Calculated properties

We ran r2SCAN+rVV10 on ordered Cd$_{0.5}$Hg$_{0.25}$Zn$_{0.25}$Te in P-42m and found that its calculated widest band gap in the vicinity of the Fermi level is 0.780 eV and its calculated gap between the highest occupied and lowest unoccupied levels is 0.780 eV. We ran TASK on Sb replacing As (site 3 of 3) in Al$_{7}$P$_{2}$As$_{5}$ in Imm2 (1 in 10) and found that its calculated widest band gap in the vicinity of the Fermi level is 2.038 eV and its calculated gap between the highest occupied and lowest unoccupied levels is 2.038 eV. When Cd replacing Sn in kesterite-type copper zinc tin selenide (1 in 4) is calculated with hybrid DFT (HSE06) (remark: doubtful), the calculated widest band gap in the vicinity of the Fermi level is 0.613 eV. In experiments on undoped Cu2ZnSnSe4 (I-4), the band gap is 0.98 eV (powder, diffuse reflectance). We ran PBEsol+D3 on As substituting for Te in Al2GeTe in I-42d (1 in 10) and found that its calculated widest band gap in the vicinity of the Fermi level is 0.965 eV and its calculated gap between the highest occupied and lowest unoccupied levels is 0.000 eV. We ran hybrid DFT (HSE06) on ordered MoS$_{0.5}$Se$_{1.5}$ in Pmm2 and found that its calculated widest band gap in the vicinity of the Fermi level is 1.236 eV and its calculated gap between the highest occupied and lowest unoccupied levels is 1.236 eV. When YScCu$_{2}$O$_{2}$Se$_{2}$ in P4mm is calculated with HISS+SOC, the calculated widest band gap in the vicinity of the Fermi level is 2.439 eV and the calculated gap between the highest occupied and lowest unoccupied levels is 2.439 eV. When Ge replacing S in CuAu-ordered copper indium disulfide in P-4m2 (1 in 16) is calculated with HISS, the calculated widest band gap in the vicinity of the Fermi level is 0.806 eV and the calculated gap between the highest occupied and lowest unoccupied levels is 0.806 eV. Experimentally, undoped CuInS2 (chalcopyrite) has a band gap of 1.5 eV (direct, rounded value). When N replacing O (next to 1 Cd and 3 Zn) in CdZn$_{5}$O$_{6}$ in C222 (1 in 12) is calculated with DFT (r2SCAN), the calculated widest band gap in the vicinity of the Fermi level is 0.215 eV and the calculated gap between the highest occupied and lowest unoccupied levels is 0.215 eV. When a neutral Ga-on-B antisite (site 2 of 3) in ordered Ga$_{0.75}$Al$_{0.25}$BN$_{2}$ in Cm (32-atom cell) is calculated with hybrid DFT (HSE06), the calculated widest band gap in the vicinity of the Fermi level is 3.327 eV and the calculated gap between the highest occupied and lowest unoccupied levels is 3.327 eV. When ordered Cd$_{0.75}$Zn$_{0.25}$Se in Pm is calculated with r2SCAN+D4, the calculated widest band gap in the vicinity of the Fermi level is 1.169 eV and the calculated gap between the highest occupied and lowest unoccupied levels is 1.169 eV. We ran hybrid DFT (HSE06) on Gd replacing Ti in titanium(IV) oxide-II in Pbcn (1 in 8) and found that its calculated widest band gap in the vicinity of the Fermi level is 3.090 eV, its calculated gap between the highest occupied and lowest unoccupied levels is 0.446 eV, its total spin magnetic moment of the cell is 6 Bohr magnetons and its largest local spin magnetic moment μ$_{spin}$ is 6.819 Bohr magnetons. Measurements on TiO2 (Pbcn) find a band gap of 3.18 eV (powder, nanostructure, valence-loss EELS and UV-VIS diffuse reflectance). When a neutral S vacancy (site 2 of 5) in Hf4ZrS10 in P-3m1 (60-atom cell) is calculated with HSE06+D3(BJ) (remark: doubtful: the moment doesn't fit the electron count, so bands are partly filled on this k-mesh), the calculated widest band gap in the vicinity of the Fermi level is 0.671 eV, the calculated gap between the highest occupied and lowest unoccupied levels is 0.000 eV, the total spin magnetic moment of the cell is 1.498 Bohr magnetons and the largest local spin magnetic moment μ$_{spin}$ is 0.135 Bohr magnetons. We ran ωB97X on MnFe$_{2}$Al in I4/mmm and found that its calculated widest band gap in the vicinity of the Fermi level is 4.158 eV, its calculated gap between the highest occupied and lowest unoccupied levels is 4.158 eV and its largest local spin magnetic moment μ$_{spin}$ is 2.971 Bohr magnetons. We ran hybrid DFT (HSE06) on Hg$_{2}$Mo$_{2}$O$_{7}$ in P2/c and found that its calculated widest band gap in the vicinity of the Fermi level is 3.474 eV and its calculated gap between the highest occupied and lowest unoccupied levels is 3.474 eV. When Fe replacing Sb in Sb$_{2}$Se$_{2}$Te in R-3m (1 in 14) is calculated with GW (G₀W₀@r2SCAN), the calculated widest band gap in the vicinity of the Fermi level is 0.742 eV and the calculated gap between the highest occupied and lowest unoccupied levels is 0.742 eV. We ran hybrid DFT (HSE06) on Si replacing Ga in InGa$_{2}$As$_{2}$Sb in I-4m2 (1 in 10) and found that its calculated widest band gap in the vicinity of the Fermi level is 0.248 eV and its calculated gap between the highest occupied and lowest unoccupied levels is 0.000 eV. When CsNiCl3-type cesium cadmium tribromide is calculated with hybrid DFT (HSE06), the calculated widest band gap in the vicinity of the Fermi level is 4.132 eV and the calculated gap between the highest occupied and lowest unoccupied levels is 4.132 eV. In experiments on CsCdBr3 (P63/mmc), the optical gap is 4.1 eV (experimental value quoted from earlier work). We ran rVV10 on the neutral Se vacancy (site 1 of 2) in ordered InSe$_{0.5}$S$_{0.5}$ in P6$_{3}$mc (48-atom cell) and found that its calculated widest band gap in the vicinity of the Fermi level is 0.513 eV and its calculated gap between the highest occupied and lowest unoccupied levels is 0.513 eV. We ran DFT (PBEsol) on Hf replacing K in orthorhombic potassium metaniobate (25% Hf) (remark: doubtful: the moment doesn't fit the electron count, so bands are partly filled on this k-mesh) and found that its calculated widest band gap in the vicinity of the Fermi level is 2.573 eV and its calculated gap between the highest occupied and lowest unoccupied levels is 0.000 eV. When the neutral Te vacancy (site 4 of 7) in Cd$_{2}$Zn$_{5}$Te$_{7}$ in R3m (42-atom cell) is calculated with DFT (PBEsol), the calculated widest band gap in the vicinity of the Fermi level is 0.980 eV and the calculated gap between the highest occupied and lowest unoccupied levels is 0.980 eV. When Sb substituting for S (site 3 of 3) in CsAgTeS3 in P21/c (1 in 12) is calculated with M11 (remark: doubtful: a hybrid seldom loses a moment, so this one has probably kept a false state from its start), the calculated widest band gap in the vicinity of the Fermi level is 2.920 eV, the calculated gap between the highest occupied and lowest unoccupied levels is 0.000 eV, the total spin magnetic moment of the cell is 0.000 Bohr magnetons and the largest local spin magnetic moment μ$_{spin}$ is 0.000 Bohr magnetons. Experimentally, undoped CsAgTeS3 (β-KAgTeS3 type) has a band gap of 2.4 eV. We ran HISS on Bi replacing Pb in K$_{2}$PbO$_{3}$ (potassium metaplumbate) in Cmc2$_{1}$ (1 in 6) and found that its calculated widest band gap in the vicinity of the Fermi level is 1.650 eV, its calculated gap between the highest occupied and lowest unoccupied levels is 1.265 eV, its total spin magnetic moment of the cell is 1 Bohr magnetons and its largest local spin magnetic moment μ$_{spin}$ is 0.220 Bohr magnetons. We ran DD-r2SCANH on S substituting for F in SrPdF6 in R-3 (1 in 24) and found that its calculated widest band gap in the vicinity of the Fermi level is 4.511 eV, its calculated gap between the highest occupied and lowest unoccupied levels is 4.511 eV, its total spin magnetic moment of the cell is 1 Bohr magnetons and its largest local spin magnetic moment μ$_{spin}$ is 0.669 Bohr magnetons. We ran mBEEF on BeCdSn$_{2}$As$_{4}$ in I-42m and found that its calculated widest band gap in the vicinity of the Fermi level is 0.274 eV and its calculated gap between the highest occupied and lowest unoccupied levels is 0.274 eV.